At the PET-OMAD-S (machine-learned potential) level, trigonal InScNP (P3m1, No. 156) ((0001) in-plane biaxial strain of +1.5%) shows an energy relative to the unstrained cell of 4.375 meV/atom and a mean in-plane stress, positive in tension of 2.407 GPa.
At the PET-OMAD-S (machine-learned potential) level, a nanosheet of NbMoS4 (ΔL/L0 = +3% along the in-plane direction orthogonal to a shortest lattice vector, other dimensions clamped) shows an energy relative to the unstrained cell of 7.722 meV/atom and a uniaxial stress, positive in tension of 2.713 N/m.
At the LDA+U level, monoclinic HfV3O8 (C2/m, No. 12) shows a net moment of 0.25 μB/atom.
At the r²SCAN+rVV10 level, rhombohedral NiO8ICl (R3, No. 146) shows a largest spin moment on one atom of 1.658 μB.
According to DFT (LDA), tetragonal Ca2Cu3O4Cl2 (I4/mmm, No. 139) has a volume of 14.8 Å³/atom.
At the DFT (LDA) level, Mo2GeC (P3m1) shows a density of 7.964 g/cm³, a mean distance to the nearest neighbour of 2.257 Å, a lattice constant a of 3.196 Å, a lattice constant c of 6.516 Å and a mean distance from the Mo site to its first shell of neighbours of 2.083 Å.
At the PBE+D3(BJ) level, Mo3WS8 (Imm2) (+1.5% biaxial strain in the (010) plane) (remark: doubtful) shows a mean electron mass of 0.64 m_e.
At the MACE-MPA-0+D3(BJ) (machine-learned potential) level, ilmenite-type MnNiO3 shows a volume of 9.9 Å³/atom.
According to r²SCAN+rVV10, hexagonal ordered Ge0.5Si0.5C (P-6m2, No. 187) ((0001) in-plane biaxial strain of +1.5%) has an energy relative to the unstrained cell of 13.56 meV/atom and a mean in-plane stress, positive in tension of 9.341 GPa.
At the DFT-PBE level, orthorhombic Ta2O5 (Cmmm, No. 65) (+4.5% equibiaxial strain in (001), other strain components zero) (remark: doubtful) shows a mean electron mass of 0.44 m_e.
At the DFT-r2SCAN level, YMoSi (P4/nmm) (on the lattice of YMnSi) shows a density of states within about 0.2 eV of the Fermi level of 0.861 states/eV per atom.
At the GFN1-xTB (tight binding) level, cubic ordered Sn0.125Si0.875 (P-43m, No. 215) ((001) in-plane biaxial strain of +1%) (remark: without LO-TO splitting) shows a top optical phonon of 435 cm-1.
According to DFT-PBEsol, La2Sc2SnSi (I4mm) has a density of 5.413 g/cm³, a mean distance to the nearest neighbour of 3.012 Å, a lattice constant a of 4.399 Å, a lattice constant c of 16.31 Å and a mean distance from the Sn site to its 9 nearest neighbours of 3.178 Å.
At the DFT-PBEsol level, orthorhombic NbMoO5 (Amm2, No. 38) shows a density of states within about 0.2 eV of the Fermi level of 0.276 states/eV per atom and a spin polarisation near the Fermi level of 24.20 %.
At the HSE06@PBE level, a nanosheet of SnPbSSe (remark: doubtful) shows an electron affinity of 3.19 eV.
According to DFT-PBEsol, rhombohedral ordered Cd0.5Zn0.5Te0.5Se0.5 (R3m, No. 160) (under +2.4% shear between [1-100] and [0001]) has a theoretical smallest direct gap of 0.636 eV.
According to DFT-r2SCAN, B2 RuAl (Pm-3m, No. 221) (under uniaxial strain of +2.4% in the [110] direction, other dimensions fixed) has a theoretical band gap of 0.00 eV. When unstrained RuAl (Pm-3m) is measured, the band gap is 0 eV (metallic, no gap).
At the GLLB-SC level, orthorhombic Sr2SnS4 (Ama2, No. 40) (uniaxial strain ε = -2% along [100]) shows a mean electron mass of 0.61 m_e.
At the DFT-PBEsol level, tetragonal FePtCo6 (P4/mmm, No. 123) (under +1.8% shear between [001] and [100]) shows a net moment of 1.60 μB/atom.
At the DFT-PBEsol level, hexagonal ordered PdNiGe0.5Si0.5 (P-6m2, No. 187) shows a lattice constant a of 4.137 Å, a lattice constant c of 5.195 Å, a density of 9.293 g/cm³ and a mean distance to the nearest neighbour of 2.441 Å.
At the DFT-r2SCAN level, InB2N2P (Cm) (remark: doubtful: it includes the strain energy of another functional's geometry) shows an energy of formation of -0.24 eV/atom.
At the SevenNet-l3i5 (machine-learned potential) level, rhombohedral LaTaO2Se2 (R-3m, No. 166) (remark: without LO-TO splitting) shows a top optical phonon of 620 cm-1.
According to rev-vdW-DF2, W2SSeTe2 (P3m1) (+1.5% biaxial strain in the (0001) plane) (remark: without LO-TO splitting) has a top optical phonon of 375 cm-1.
At the PET-MAD-S 1.6 (machine-learned potential) level, monoclinic Hf2Ta3C5 (C2/m, No. 12) (uniaxial strain ε = -3% along [010]) shows a volume of 11.3 Å³/atom.